crystal & space group & system & method & remark & ionization energy [eV] & measured \\
\hline
alpha-vanadium pentoxide & Pmmn, no. 59 & ultrathin sheet, 1L & r2SCAN+rVV10 & - & 9.2 & - \\
hafnium oxide (HfO$_{2}$) & P4$_{2}$/nmc, no. 137 & (100) surface plane, 8.9 Å thick film & revPBE & - & 4.8 & - \\
2H epsilon-gallium selenide & - & ultrathin sheet, 2L & LDA & - & 5.7 & GaSe (P-6m2): ionisation energy 5.4 eV (ultraviolet photoemission in ultrahigh vacuum) \\
Bi2Te3 & R-3m & sheet, 2 layers & LDA & - & 5.2 & Bi2Te3 (R-3m): ionisation energy 5.3 eV (photoemission threshold) \\
monoclinic lithium zirconate & C2/c, no. 15 & (010) surface plane, 9.1 Å thick film & HSE06@PBE & - & 6.7 & - \\
CuPt-ordered AsIn$_{2}$P & R3m, no. 160 & (11$\bar{2}$0) surface plane, 4.2 Å thick film & LDA & - & 5.4 & - \\
CSTl$_{2}$V & P$\bar{6}$m2, no. 187 & (11$\bar{2}$0) surface plane, 5.1 Å thick film & r2SCAN+rVV10 & - & 3.6 & - \\
tungsten disulfide (WS$_{2}$) & P6$_{3}$/mmc, no. 194 & ultrathin sheet, 4L & r²SCAN & - & 5.3 & WS2 (R3m): ionisation energy 5.74 eV (film, 1 layer) \\
Sc2O3 & R-3c & (0001) surface, 7.1 Å film & revPBE & - & 8.2 & - \\
STeW & R3m, no. 160 & ultrathin sheet, 1L & BLYP & doubtful & 5.5 & - \\
AlAs$_{6}$Ga$_{5}$ & Cm, no. 8 & (010) surface plane, 12.2 Å thick film & PBE & - & 5.0 & - \\
wurtzite cadmium sulfide & - & (11$\bar{2}$0) surface plane, 6.3 Å thick film & HSE06@PBE & - & 6.8 & CdS (P63mc): ionisation energy 7.26 eV (photoemission) \\
Hg$_{2}$S$_{2}$SeZn & P3m1, no. 156 & (11$\bar{2}$0) surface plane, 4.2 Å thick film & PBE & - & 5.7 & - \\
Si$_{3}$Sn & C2/m, no. 12 & (110) surface plane, 7.7 Å thick hydrogen-passivated film & PBE & - & 4.9 & - \\
potassium chloride (KCl) & - & (001) surface plane, 12.5 Å thick film & PBE0@PBE & - & 7.7 & KCl (Fm-3m): ionisation energy 8.72 eV (photoelectric threshold) \\
monoclinic zirconia & P2$_{1}$/c, no. 14 & (010) surface plane, 7.9 Å thick film & PBE & - & 3.7 & - \\
HfSiO4 & Pmn21 & (100) surface, 8.9 Å film & PBEsol & - & 5.7 & - \\
Zn2SSe & R3m & (11-20) surface, 5.9 Å film & PBE & - & 5.9 & - \\
lanthanum yttrium oxide (LaYO$_{3}$) & P2$_{1}$/m, no. 11 & (010) surface plane, 7.5 Å thick film & LDA & - & 4.5 & - \\
MoS$_{3}$TeW & - & ultrathin sheet & HSEsol & doubtful & 5.4 & - \\
CdS$_{2}$Zn & P3m1, no. 156 & (11$\bar{2}$0) surface plane, 4.0 Å thick film & HSE06@PBE & - & 7.1 & - \\
Al$_{4}$As$_{2}$PSb & - & thin film exposing the (11$\bar{2}$0) face, roughly 8 angstroms thick, using the ordered phase's crystallographic axes, outermost antimony atoms replaced by nitrogen & PBE+D4 & - & 5.3 & - \\
zirconium germanate (ZrGeO$_{4}$) & Cmmm, no. 65 & (010) surface plane, 16.7 Å thick film & PBEsol & - & 7.2 & - \\
Al$_{3}$NPSb & Cm, no. 8 & (010) surface plane, 5.4 Å thick film & r2SCAN+D3(BJ) & - & 5.2 & - \\